Simulation summary

[PBE] GeSi₃O₈ [C2, #5], under biaxial strain of +3% in the (001) plane: mean atomic volume = 16.1 Å3/atom
[PET-OMat-S (machine-learned potential)] AgCrS₂ [R3m, #160], uniaxial strain ε = -1% along [0001]: mean atomic volume = 18.5 Å3/atom [expt.: unstrained AgCrS2 (R3m): volume = 17.93 Å³/atom (4 K, diffraction)]
[PBE] Sn₄Ge₃C [P4̄3m, #215], uniaxial strain ε = +2.4% along [111]: mean atomic volume = 26.6 Å3/atom
[PET-MAD-S 1.6 (machine-learned potential)] Zn₂GeSiN₄ [P2₁, #4], under biaxial strain of +0.5% in the (001) plane: mean atomic volume = 10.9 Å3/atom
[MACE-MPA-0 (machine-learned potential)] Ba₂FeTaO₆ [P4/mmm, #123], uniaxial strain ε = -2.4% along [100] (remark: not the ground state): mean atomic volume = 13.8 Å3/atom
[LAK] Li₂AuGe [F4̄3m, #216]: mean atomic volume = 15.2 Å3/atom [expt.: volume = 14.68 Å³/atom (diffraction)]
[SevenNet-l3i5 (machine-learned potential)] CaIrO₃ [Cmcm, #63]: mean atomic volume = 11.7 Å3/atom [expt.: volume = 11.31 Å³/atom (293 K, diffraction)]
[PBE+D3(BJ)] Fe₂Ta₄S₅Se₅ [Cm, #8], in the ferromagnetic phase: mean atomic volume = 19.9 Å3/atom
[PBE] NbZr₃O₈ [I4/mmm, #139], P = 6 GPa: mean atomic volume = 10.7 Å3/atom
[PBEsol] MnRuSn₄ [I422, #97]: mean atomic volume = 19.5 Å3/atom
[PET-MAD-S 1.6 (machine-learned potential)] In₅GaAl₂P₆Sb₂ [Pm, #6]: mean atomic volume = 25.6 Å3/atom
[r²SCAN] MnMoN2 [P-6m2], at 3 GPa: mean atomic volume = 10.1 Å3/atom
[MACE-MPA-0 (machine-learned potential)] Hf₃Ti₂N₅ [R3̄m, #166]: mean atomic volume = 10.9 Å3/atom
[LDA] CuAsPCl [P3m1, #156]: mean atomic volume = 17.7 Å3/atom
[PET-MAD-S 1.6 (machine-learned potential)] IrPdSi2 [Pmn21], -1.5% biaxial strain in the (001) plane: mean atomic volume = 14.2 Å3/atom
[PBE+D3(BJ)] InOBr [Pmmn], +3% uniaxial strain along [010]: mean atomic volume = 22.0 Å3/atom
[LDA] In3GaTe4 [I422]: mean atomic volume = 28.6 Å3/atom
[PBE] Li3NbS4 [P-43m]: mean atomic volume = 29.0 Å3/atom
[PBEsol] Y₂NiSiS₆ [P4/mmm, #123]: mean atomic volume = 17.9 Å3/atom
[PET-MAD-S 1.6 (machine-learned potential)] IrCuAl₆ [P6̄m2, #187], P = 2.5 GPa: mean atomic volume = 15.0 Å3/atom
[MS2] BaRh₂P₂ [I4/mmm, #139]: mean atomic volume = 19.5 Å3/atom
[BLYP+D3] Al3AsSb2 [P3m1]: mean atomic volume = 28.5 Å3/atom
[GFN1-xTB (tight binding)] SnSi₇Ge₈ [Cm, #8], under biaxial strain of +1.2% in the (100) plane: mean atomic volume = 24.0 Å3/atom
[PBE] Ta₂CN [P6̄m2, #187], uniaxial strain ε = +2.4% along [0001]: mean atomic volume = 11.4 Å3/atom
[r²SCAN] SnSi7 [Amm2], +2% biaxial strain in the (001) plane: mean atomic volume = 22.3 Å3/atom
[PBE] Tl₂TiF₆ [P3̄m1, #164]: mean atomic volume = 17.5 Å3/atom
[SevenNet-l3i5 (machine-learned potential)] BaPbSn₂S₆ [P4/mmm, #123]: mean atomic volume = 25.8 Å3/atom
[PET-OMat-S (machine-learned potential)] Fe₂Co₃Au₃ [Pmmm, #47], P = 4 GPa: mean atomic volume = 13.5 Å3/atom
[PET-OMat-S (machine-learned potential)] LaBiGa₂O₆ [P4/mmm, #123], P = 6 GPa: mean atomic volume = 11.6 Å3/atom
[PBEsol] Ru2AsS [Pmm2], at 15 GPa: mean atomic volume = 14.1 Å3/atom
[WC] Hf₂ZrGeO₈ [Pmm2, #25]: mean atomic volume = 10.8 Å3/atom
[PET-OMat-S (machine-learned potential)] Al₅P₂As₃ [R3m, #160]: mean atomic volume = 22.4 Å3/atom